First-principles data

1. FeGaCl6 [No. 8]: HSE06 calculated bandgap energy 3.4 eV
2. Sr2InAl [No. 123]: r2SCAN calculated bandgap energy 0.0 eV
3. TlAlF4 [No. 123]: HSE06 calculated bandgap energy 5.5 eV
4. BaPaUO6 [No. 163]: HSE06 calculated bandgap energy 3.6 eV
5. C12H14Br2CuN2 [No. 14]: HSE06 calculated bandgap energy 2.9 eV
6. PbSn3Cl8 [No. 221]: r2SCAN+rVV10 calculated bandgap energy 2.9 eV
7. Sr2Rh2Ga [No. 15]: r2SCAN calculated bandgap energy 0.0 eV
8. Cs2CrRhS4 [No. 15]: r2SCAN+rVV10 calculated bandgap energy 0.2 eV
9. LiCo(SO4)(OH) [P21/c]: HSE06 calculated bandgap energy 4.8 eV
10. Zn3Mo2O9 [No. 11]: GW (G0W0@r2SCAN) calculated bandgap energy 5.5 eV
11. BaPb2Ti2O7 [No. 155]: r2SCAN calculated bandgap energy 3.7 eV
12. Cs2SrHgF6 [Fm-3m]: r2SCAN calculated bandgap energy 4.0 eV
13. Mn4Ta2O9 [P-3c1]: HSE06 calculated bandgap energy 4.1 eV [experiment: band gap 3.5 eV (powder, UV-vis diffuse reflectance)]
14. Y3InS6 [Cmc21]: r2SCAN calculated bandgap energy 2.4 eV
15. YMn2GeSi [No. 107]: r2SCAN calculated bandgap energy 0.0 eV
16. TlPd3O4 [No. 225]: GW (G0W0@r2SCAN) calculated bandgap energy 2.1 eV
17. YAgHg2F8 [No. 97]: HSE06 calculated bandgap energy 2.5 eV
18. SrMg2Bi2 [No. 139]: HSE06 calculated bandgap energy 0.5 eV
19. Ti2I3Br3 [No. 6]: HSE06 calculated bandgap energy 2.2 eV
20. ThRu2Si2 [I4/mmm]: HSE06 calculated bandgap energy 0.0 eV
21. Ba3InRhO6 [No. 167]: HSE06 calculated bandgap energy 3.4 eV
22. NpFe4P12 [Im-3]: r2SCAN calculated bandgap energy 0.3 eV
23. SrCaNp2O8 [No. 12]: r2SCAN+U calculated bandgap energy 1.3 eV
24. normal spinel Mg2TiO4: GW (G0W0@r2SCAN) calculated bandgap energy 7.4 eV
25. Zr3MoCo8 [R3m]: r2SCAN calculated bandgap energy 0.0 eV
26. Rb4BeAs2 [No. 166]: HSE06 calculated bandgap energy 1.4 eV
27. ZnPdO3 [No. 148]: HSE06 calculated bandgap energy 2.8 eV
28. Li6Ce4F19 [No. 197]: r2SCAN+U calculated bandgap energy 0.0 eV
29. AlAsS4 [No. 112]: HSE06 calculated bandgap energy 3.1 eV
30. BaGaSnH [No. 156]: HSE06 calculated bandgap energy 0.8 eV
31. NiMn3O8 [R-3m]: HSE06 calculated bandgap energy 2.5 eV
32. KLiTcBr6 [No. 163]: HSE06 calculated bandgap energy 2.9 eV